| Formula | Space group | Functional | Theoretical direct band gap [eV] | lab value |
|---|---|---|---|---|
| Sb2Te2Se | P21/m | r2SCAN+D3(BJ) | 0.541 | Sb2Te2Se (alloy, R-3m): band gap = 0.42 eV (98 K, FTIR) |